1. ordered PbHgSe0.5Te1.5 (No. 166): LDA volume 28.0 Å³/atom
2. NbRh (No. 123): LDA volume 15.1 Å³/atom; vs lab value: volume 15.38 Å³/atom (diffraction)
3. nitrogen (No. 71): rev-vdW-DF2 (remark: doubtful: two programs disagree under rev-vdW-DF2) volume 21.3 Å³/atom
4. ordered In0.6Al0.4P0.6As0.4 (No. 160), pressure: 6 GPa: GFN1-xTB (tight binding) volume 22.7 Å³/atom
5. Sr2MnO2F2 (No. 139): GGA-PBEsol (remark: not the ground state) volume 14.2 Å³/atom
6. Hf2ZrSSe5 (No. 8), +2% (001) biaxial strain: MACE-MPA-0+D3(BJ) (machine-learned potential) volume 24.4 Å³/atom
7. YAlN2 (No. 156), +3% axial strain in the [1-100] direction: LDA volume 13.9 Å³/atom
8. hcp rhodium, pressure: 8 GPa: MEAM (force field) volume 13.4 Å³/atom; vs lab value: Rh (Fm-3m) at ambient pressure: volume 13.75 Å³/atom (diffraction)